a learned potential, at 300 K with vibrations, on a structure that the potential relaxed and DFT didn't gives D8m pentamolybdenum trisilicide a volume at 300 K from a machine-learned potential including vibrational effects of 14.24 A^3/atom. Experimentally, Mo5Si3 (I4/mcm) has a volume of 14.17 Å³/atom (diffraction).
a learned potential, at 300 K with vibrations, on a structure that the potential relaxed and DFT didn't gives PdAu in R-3m, #166 a volume at 300 K from a machine-learned potential including vibrational effects of 15.77 A^3/atom.
a learned potential, at 300 K with vibrations, on a structure that the potential relaxed and DFT didn't gives CoB (cobalt monoboride) in Pnma, #62 a volume at 300 K from a machine-learned potential including vibrational effects of 7.74 A^3/atom. In experiments on CoB (Pnma), the volume is 7.86 Å³/atom (diffraction).